DFT results

- LuMoO4 [C2/c, no. 15]: HSE06 E_f -2.7 eV atom⁻¹
- Sc5SiTe4 [I4/m, no. 87]: r²SCAN+rVV10 E_f -1.3 eV atom⁻¹
- Sr2Ta15O32 [R-3, no. 148]: r2SCAN E_f -3.0 eV atom⁻¹
- Bi2Sb2Te3 [R-3m, no. 166]: r²SCAN+rVV10 E_f -0.1 eV atom⁻¹
- Na3Cd2Cl7 [Cmc2_1, no. 36]: r2SCAN E_f -1.7 eV atom⁻¹
- La3ErO6 [R-3, no. 148]: r2SCAN E_f -3.8 eV atom⁻¹
- Tb3MgCd2 [Cmmm]: r2SCAN E_f -0.3 eV atom⁻¹
- MgSc2Te4 [Fd-3m, no. 227]: r²SCAN+rVV10 E_f -1.3 eV atom⁻¹
- BaPbHf2O6 [Imm2, no. 44]: HSE06 E_f -3.0 eV atom⁻¹
- beta-gallium oxide hydroxide: r²SCAN+rVV10 E_f -1.8 eV atom⁻¹ [expt.: GaO(OH) (Pnma): formation enthalpy -1.827 eV/atom (powder, from solubility measurements and heat-capacity entropy)]
- Sn2MoO5 [P21/c]: r²SCAN+rVV10 E_f -1.8 eV atom⁻¹
- skutterudite iron triantimonide: r2SCAN E_f 0.0 eV atom⁻¹